AlC3NH8Cl2 (space group P-1) by HSE06 → calculated minimum direct band gap 7.22 eV, calculated band-gap energy (incl. SOC) 7.00 eV
KPaV2O8 (space group P-3m1) by HSE06 → calculated minimum direct band gap 4.76 eV, calculated band-gap energy (incl. SOC) 4.64 eV, calculated minimum vertical band gap in the presence of SOC 4.70 eV
CaEu3Nb2O9 (space group P-3m1) by HSE06 → calculated minimum direct band gap 1.72 eV
K2SiH2F4 (space group C2/m) by r²SCAN → calculated minimum direct band gap 7.21 eV
Rb6CaO4 (space group P63mc) by HSE06 → calculated minimum direct band gap 2.84 eV, calculated band-gap energy (incl. SOC) 2.84 eV
Mg4VO5 (space group I4/m) by HSE06 → calculated minimum direct band gap 3.24 eV
K2PbNpSe4 (space group P2/m) by HSE06 → calculated minimum direct band gap 1.53 eV
Na4Al3Ge3O12I (space group P-43n) by HSE06 → calculated minimum direct band gap 4.84 eV, calculated band-gap energy (incl. SOC) 4.56 eV, calculated minimum vertical band gap in the presence of SOC 4.56 eV
BaTa2V2O11 (space group R-3m) by r²SCAN → calculated minimum direct band gap 3.07 eV, calculated band-gap energy (incl. SOC) 2.97 eV [observed: band gap 2.36 eV (powder, UV-vis diffuse reflectance)]
InRhPuO6 (space group P-31c) by HSE06 → calculated minimum direct band gap 1.85 eV
Cs2Hg3Se4 (space group Ibam) by r2SCAN+rVV10 → calculated minimum direct band gap 1.75 eV, calculated band-gap energy (incl. SOC) 1.70 eV [observed: band gap 2.6 eV]
Ba4Bi2O (space group P21/m) by HSE06 → calculated minimum direct band gap 1.08 eV, calculated band-gap energy (incl. SOC) 0.61 eV, calculated minimum vertical band gap in the presence of SOC 0.61 eV